Computed values

Calculations on Ti2PtAl3 (P3m1) with LDA (remark: doubtful: it includes the strain energy of another functional's geometry) yield a formation enthalpy of -0.33 eV per atom.

Calculations on MnGa4 (Im-3m, #229) with WC yield an electronic DOS in a window of about ±0.4 eV centered on the Fermi energy of 0.407 states/eV per atom and a maximum spin magnetic moment on a single atom of 1.089 μ_B. Measurements on it find an ordered moment of 0.8 μB (for Mn, at 1.5 K, by neutron powder diffraction, on a polycrystal).

With PBEsol, we obtain for Rb4HClBr2 (P2/m, #10) (-1% axial strain in the [001] direction) a strain energy of 0.172 meV atom⁻¹ and a uniaxial normal stress (compression negative) of -0.153 GPa.

Calculations on Mg3Zr2TiN6 (C2/m, #12) with HSE06 yield a formation enthalpy of -1.45 eV per atom.

Calculations on Ni2HfGe2 (I4/mmm) with AM05 (remark: without LO-TO splitting) yield a highest-frequency Γ mode without LO–TO splitting of 317 cm-1.

With r2SCAN+rVV10, we obtain for InSbS3 (Pmn2_1, #31) a formation enthalpy of -0.52 eV per atom.

With PBEsol, we obtain for Ti2Co3Al (R-3m, #166) a calculated band gap of 0.00 eV.

Calculations on HfTa2Nb3C6 (P4/mmm) with PBEsol yield a volume per atom of 11.2 Å3/atom.